Benchmark for C2H10Co2F4N2O6P2 (C2/c)

### Volume
| source | value | notes |
|---|---|---|
| r2SCAN+rVV10 | 9.64 Å³/atom | calculated |
| measured | 9.87 Å³/atom | 100 K, diffraction |